Calculated properties

AgCu2In2Sn (#115) by HSE -> calculated energy gap 0.00 eV
CsPtF6, (11-20) film, about 8 Å thick (on the ordered crystal's own axes), with Br for the outermost F by HSE -> calculated energy gap 0.00 eV
GaMnNi3 (#15) by HSE -> calculated energy gap 0.00 eV
In2O3 (C2/m), (001) surface, 6.6 Å film by GGA-PBEsol -> calculated energy gap 0.89 eV [lab value: bulk In2O3 (Ia-3): band gap = 2.8 eV (indirect)]
Co5Si (#123), (110)-oriented surface, 5.4 Å thick film by HSE -> calculated energy gap 0.00 eV
AgCl6InK (#5), (100)-oriented surface, 10.4 Å thick film by r2SCAN+SOC -> calculated energy gap 0.00 eV
GeHfRu2 (#225) by HSE -> calculated energy gap 0.52 eV
BiFO2Pb (#11) by MS-B86bl -> calculated energy gap 2.47 eV
ordered Sr1.5Ca0.5CuSb (#115) by HSE12s -> calculated energy gap 0.29 eV
F3Tl (#62), (010)-oriented surface, 10.6 Å thick film by HSE -> calculated energy gap 3.49 eV
BaZrN2 (P4/nmm), (100) surface, 6.2 Å film by HSE -> calculated energy gap 1.82 eV [lab value: bulk BaZrN2 (P4/nmm): band gap = 1.97 eV (polycrystal, optical absorption edge)]
Ge6Ir4La (#121), (001)-oriented surface, 4.5 Å thick film by HSE -> calculated energy gap 0.00 eV